Measurements on Zr3N4 (I-43d) find a volume of 10.94 Å³/atom (diffraction). With PET-OMat-S (machine-learned potential), we obtain for Zr3N4 in R-3m an average volume per atom of 12.4 Å³/atom.